DFT results

When Fe3OsEu2 [P6_3/mmc, No. 194] is calculated with PBE+U, the cell length a is 5.387 Å and the c-axis lattice parameter is 8.648 Å.

We ran DFT (PBE) on Pt2Si3 [P6_3/mmc, No. 194] (-1.6% biaxial strain in the (0001) plane) and found that its cell length a is 3.876 Å, its c-axis lattice parameter is 12.21 Å, its mass density is 9.921 g/cm^3, its mean distance to the closest neighbouring atom is 2.457 Å, its minimum first-shell coordination distance d_min of Si is 2.416 Å and its longest Si bond length in the first coordination shell is 2.623 Å. Experiment gives Pt2Si3 (P63/mmc) a = 3.841, c = 11.924 Å (film, X-ray diffraction).